Calculated properties

Q: What does DFT-PBEsol give for NiCo4Fe4Mn in P4mm (+3% axial strain in the [110] direction)?
A: The average volume per atom is 10.6 Å³/atom.

Q: What does PET-OMat-S (machine-learned potential) give for Al2Co in Fm-3m?
A: The average volume per atom is 15.1 Å³/atom.

Task: estimate the PET-OMat-S (machine-learned potential) result for wurtzite CdO (-2% axial strain in the [11-20] direction).
Answer: average volume per atom 17.0 Å³/atom
Measurements on unstrained CdO (Fm-3m) find a volume of 12.94 Å³/atom (diffraction).

Q: What does DFT-r2SCAN give for GaSb in P4_2/mnm?
A: The average volume per atom is 30.5 Å³/atom.

Task: estimate the GFN1-xTB (tight binding) result for wurtzite InN ((0001)-plane biaxial strain: +1.5%).
Answer: average volume per atom 17.7 Å³/atom
When unstrained InN (P63mc) is measured, the volume is 15.39 Å³/atom (diffraction).

Q: What does DFT-r2SCAN give for NiAgSn6 in R-3?
A: The average volume per atom is 24.2 Å³/atom.

Task: estimate the DFT-PBEsol result for LaC2 in C2/c.
Answer: average volume per atom 16.6 Å³/atom
Measurements on LaC2 (I4/mmm) find a volume of 16.95 Å³/atom (diffraction).

Task: estimate the DFT-r2SCAN result for Bi2AsSeCl in I-4m2 (pressure: 0.5 GPa).
Answer: average volume per atom 27.7 Å³/atom

Q: What does SOGGA give for Hg4ZnSe2Te3 in I-4m2 ((001)-plane biaxial strain: -1%)?
A: The average volume per atom is 30.4 Å³/atom.

Q: What does DFT-r2SCAN give for NiMo8 in I4/mmm?
A: The average volume per atom is 15.2 Å³/atom.

Q: What does HSE06+D3(BJ) give for VS2H in R3m?
A: The average volume per atom is 12.1 Å³/atom.

Q: What does DFT-PBEsol give for Mo3NbTa2 in I4/mmm ((001)-plane biaxial strain: -2.25%)?
A: The average volume per atom is 15.9 Å³/atom.